Computed values

BaAu [Cmcm, No. 63], (111) surface plane; DFT-r2SCAN; surface energy γ: 0.47 J m-2
HgCdSnS4 [Imma, No. 74]; r2SCAN+rVV10; crystal density: 5.74 g cm⁻³; formation energy with respect to competing phases: 31 meV atom⁻¹; E_coh: 3.04 eV per atom
Rb3Bi2As5 [P4_1, No. 76]; DFT-HSE06; theoretical band gap: 1.59 eV
Mg2HgCdZn2As4 [I41cd]; DFT-HSE06; theoretical direct band gap: 0.73 eV
MgCoRhS4 [Imma, No. 74]; DFT-r2SCAN; net magnetization: 0.00 μB per atom
Cs2Au3Zn3 [R-3m, No. 166], spin-orbit: if heavy; the bands' velocities (r2SCAN, with PBEsol's spin-orbit correction); Drude plasma energy at the r2SCAN level, with any correction for the spin-orbit interaction: 3.96 eV
TiVO3 [C2/m, No. 12]; r2SCAN+U with independent particles and r2SCAN+U's gap; variation of the optical absorption onset with polarisation: 0.16 eV; ε∞ (IPA): 10.48; absorption coefficient at 589 nm: 35.73 per μm; theoretical maximum solar cell efficiency for a film 30 nm thick: 19.0 %
BePdSe2 [P4_2/mmc, No. 131]; DFT-r2SCAN; volume per atom: 19.4 Å^3/atom
Y2AsN [R-3m, No. 166]; DFT-r2SCAN; crystal density: 5.77 g cm⁻³; formation energy with respect to competing phases: 226 meV atom⁻¹; E_coh: 5.64 eV per atom; total density of states (TDOS) at EF: 0.12 per eV per atom
MoN (molybdenum mononitride) [P-6m2, No. 187]; DFT-r2SCAN; volume per atom: 10.0 Å^3/atom; vs experimental value: MoN (P63mc): volume 10.01 Å³/atom (diffraction)
In4Te2S [Pnnm, No. 58]; r2SCAN+rVV10; volume per atom: 29.5 Å^3/atom
Ni3PdPt2O9 [P-3], gap: HSE06, wavelength: 248, period: 100, width: 30, height: 170; Meep, on r2SCAN+U with the gap of HSE06; wire-grid polarizer extinction ratio at 248 nm: 60.3 dB; wire grid polarizer transmission (248 nm): 36 %
Al4As2S3 [P1]; DFT-HSE06; theoretical band gap: 3.01 eV
TaP (tantalum phosphide) [P6_3/mmc, No. 194]; a learned potential, harmonic, on a structure that the potential relaxed and DFT didn't; MLIP-predicted lowest ω_opt(Γ) (< 0 if imaginary): 149 cm^-1; maximum phonon frequency at Γ from a machine-learned interatomic potential (no NAC): 424 cm^-1; lowest vibrational wavenumber among modes that double the unit cell (machine-learned force field, negative when imaginary): 104 cm^-1; largest imaginary phonon frequency from a machine-learning potential (given as negative, 0 if none): 0 cm^-1; phonon ω_max (MLIP): 424 cm^-1; average phonon frequency from a machine-learning interatomic potential: 247 cm^-1; vs experimental value: TaP (I41md): highest zone-centre phonon 411 cm⁻¹ (single crystal, Raman at room temperature)
Au3NbTe4 [Fmm2, No. 42]; phonons at Γ and the response to a field (r2SCAN+rVV10); DC dielectric constant specified in the AMSET settings: 13.9; effective polar phonon energy: 12 meV
ZnSiAsP [I2_12_12_1, No. 24]; DFT-r2SCAN; κL along a at 300 K (BTE, r2SCAN): 20.62 W/m·K; BTE-calculated b-direction phonon thermal conductivity κph at 300 K in r2SCAN: 20.12 W/m·K; lattice contribution to the c-axis thermal conductivity at 300 K from Boltzmann transport theory at the r2SCAN level: 19.06 W/m·K; MFP below which phonons contribute 50% of κ_lat at 300 K (r²SCAN, BTE): 302.5 nm; Tr(κL)/3 of the isotopically pure material at 300 K (BTE, r2SCAN functional): 20.62 W/m·K; four-phonon contribution to the total scattering rate of heat-carrying phonons at 300 K (BTE, r2SCAN): 6.4 %
TlPbCuSiO4 [Pc, No. 7]; DFT-HSE06; a-axis lattice thermal conductivity at 300 K (BTE, HSE06): 0.44 W/m·K; HSE06 phonon thermal conductivity in the b direction at 300 K from Boltzmann transport theory: 0.52 W/m·K; lattice thermal conductivity along the c axis at 300 K (BTE, HSE06): 0.38 W/m·K; HSE06 BTE mean free path Λ50 at 50% thermal conductivity accumulation at 300 K: 12.3 nm; isotropic average of κl at 300 K in the absence of isotopic disorder (HSE06 Boltzmann transport calculation): 0.47 W/m·K; relative contribution of four-phonon processes to the scattering of heat-carrying modes at 300 K, from the Boltzmann transport equation with HSE06: 36.3 %
Pd2HfS6 [P-3m1, No. 164]; r2SCAN+rVV10, without spin-orbit coupling, at 300 K; electron effective mass for density of states calculations: 2.87 m_0; hole DOS mass: 3.23 m_0
MgMnTeO6 [P4_2nm, No. 102]; DFT-HSE06; theoretical band gap: 2.12 eV
ThOsSb3 [Pbcm, No. 57], (210) surface plane; DFT-r2SCAN; surface energy γ: 0.99 J m-2
Li2HfTiIr2GeSi [R3m, No. 160]; DFT-r2SCAN; modulus of rigidity (G): 85 GPa; modulus of elasticity: 219 GPa
K3O [P6_3/mcm, No. 193]; r2SCAN+rVV10; volume per atom: 45.9 Å^3/atom
K2In2BiSb [P4/nmm, No. 129], wavelength: 1550, thickness: 10; DFT-PBEsol; b* (yellowness/blueness): 6; CIELAB chroma: 6; α_sol (flat surface): 54 %; T_vis (daylight, 10 nm thick film): 42 %; hyperbolic bandwidth: 0.50 eV; reflectivity difference ΔR between polarisations at λ = 1550 nm: 61 points
BONH2 [Cc]; DFT-HSE06; theoretical direct band gap: 7.75 eV
Dy3NiGe2 [Pnma]; DFT-r2SCAN (remark: 4f moments left out; the magnetic order is undecided); maximum on-site magnetic moment: 0.08 μ_B; magnetization: 0.07 T; magnitude of the spin polarization at the Fermi level: 9 %
SiC (silicon carbide) [R-3m, No. 166]; DFT-r2SCAN; bulk modulus: 222 GPa; vs experimental value: SiC (β (cubic), F-43m): bulk modulus 224 GPa
MgAl2SiP4 [Pmn2_1, No. 31]; r2SCAN+rVV10; bulk modulus: 86 GPa
InN [P3m1]; DFT-r2SCAN; volume per atom: 14.4 Å^3/atom; vs experimental value: InN (P63mc): volume 15.39 Å³/atom (diffraction)
BaBi6O [P-3m1, No. 164]; DFT-r2SCAN; modulus of rigidity (G): 9 GPa; modulus of elasticity: 25 GPa
BaPbZrPoO6 [C2/c], (101) surface; DFT-r2SCAN; IP: 5.00 eV
MgBe2O3 [Imm2]; HSEsol; theoretical band gap: 6.87 eV
Zn2AuInSn2Te8 [P-4], temperature: 600, bands: hse06, carriers: electrons, doping: 19; AMSET without the carriers' screening of phonons (r2SCAN's bands fitted to HSE06's, with spin-orbit coupling); n-type Seebeck coefficient S (10¹⁹ cm⁻³, 600 K, AMSET): -360 μV K⁻¹; peak n-type thermoelectric power factor S²σ at 600 K from AMSET: 18.4 μW/(cm K²); (S²σ)_max along the best-performing axis (n-type, T = 600 K, AMSET): 24.9 μW/(cm K²); n-type power factor anisotropy at 600 K (AMSET, best-axis peak over worst-axis value at the same doping): 4.5; maximum n-type thermoelectric figure of merit at 600 K for an assumed κL: 0.77